O$_4$VY in I4$_1$/amd ([001]–[100] shear strain: +4.5%) was studied in MACE-MPA-0+D3(BJ) (machine-learned potential) (remark: without LO-TO splitting), where its maximum zone-center phonon frequency (no LO-TO splitting) equals 884 1/cm. In experiments on unstrained O4VY (I41/amd), the highest zone-centre phonon is 891.1 cm⁻¹ (Raman).
GaSbSn in P$\bar{3}$m1 (uniaxial strain ε = +3% along [1$\bar{1}$00]) was studied in GGA-PBEsol (remark: without LO-TO splitting), where its maximum zone-center phonon frequency (no LO-TO splitting) equals 236 1/cm.
Within DFT-LDA, W2Cu in Fmmm (remark: without LO-TO splitting) is found to have a maximum zone-center phonon frequency (no LO-TO splitting) of 234 1/cm.
Within GGA-PBEsol, Cu4Si in I4/m (+0.75% uniaxial strain along [001]) (remark: without LO-TO splitting) is found to have a maximum zone-center phonon frequency (no LO-TO splitting) of 279 1/cm.